First-principles data

Compound; Space group; Functional; Enthalpy of formation [eV per atom]; expt.
HfIn; P4/mmm; r2SCAN+rVV10; -0.28; -
tetragonal Zn7SrTl24Cl40; I-4m2, #119; HSEsol; -1.18; -
orthorhombic Ta2SrO6; Pnma, #62; r2SCAN meta-GGA; -3.30; -
monoclinic IrThH3; P21/m, #11; r2SCAN meta-GGA; -0.61; -
orthorhombic Ag2Ba; Imma, #74; r2SCAN meta-GGA; -0.28; -
orthorhombic Zr2HfN4; Pnma, #62; HSE06 hybrid DFT; -1.63; -
orthorhombic Ir5Mg3B2; Pbam, #55; r2SCAN meta-GGA; -0.48; -
MoCoP; Pnma; r2SCAN meta-GGA; -0.56; -
orthorhombic Sn3Au8Sr2Ba; Pnnm, #58; r2SCAN meta-GGA; -0.61; -
low-temperature monoclinic BiBaO3; P21/c, #14; HSE06 hybrid DFT; -1.78; -
orthorhombic Cu4SrSi2; Cmmm, #65; r2SCAN meta-GGA; -0.23; -
tetragonal La4GeSe3; I4/mmm, #139; DFT (PBEsol); -1.78; -
cubic Ga8SbAs7; F-43m, #216; r2SCAN meta-GGA; -0.41; -
Ti5In2C3; R-3m; r2SCAN meta-GGA; -0.85; -
Cd2Sn2As3N; C2; r2SCAN+rVV10; -0.05; -
monoclinic V2Ca2O7; C2/m, #12; r2SCAN meta-GGA; -3.02; V2Ca2O7 (P-1): formation enthalpy = -3083 kJ/mol (298 K, Kubaschewski's thermochemical tables)
Ni-diopside (NiCaSi2O6); -; r2SCAN+U; -2.88; -
cubic Tc2TiSb; Fm-3m, #225; DFT (PBEsol); -0.36; -
rhombohedral WTaAgO6; R3, #146; r2SCAN+rVV10; -2.28; -
chalcopyrite CuInS2; I-42d; HSE06+D3; -0.62; formation enthalpy = -222 kJ/mol (give or take 0.034, from 902 to 1,110 K, by Knudsen-cell mass spectrometry)
cubic CdLi6Cl8; Fm-3m, #225; r2SCAN+rVV10; -1.98; -
tetragonal NbTiN2; P4/mmm, #123; r2SCAN meta-GGA; -1.53; -
triclinic Al4AuCu3Te8; P1, #1; r2SCAN+rVV10; -0.37; -
monoclinic Ca2Cl3F; C2/m, #12; r2SCAN+rVV10; -3.13; -
cubic FeV6Si; Pm-3, #200; r2SCAN meta-GGA; -0.28; -
CuZnGaSe3; Cm; r2SCAN+rVV10; -0.64; -
tetragonal Al4RhLa2Si2; I4/mmm, #139; r2SCAN meta-GGA; -0.76; -
orthorhombic Ag2SrGeSe4; I222, #23; r2SCAN meta-GGA; -0.80; -
orthorhombic GaIn2TlTe4; I222, #23; r2SCAN+rVV10; -0.41; -
orthorhombic Ag2GeO3; P212121, #19; r2SCAN+rVV10; -0.99; -
monoclinic V24PbSr11O72; Pm, #6; r2SCAN meta-GGA; -2.78; -
hexagonal PdNiP; P-62m, #189; r2SCAN meta-GGA; -0.47; -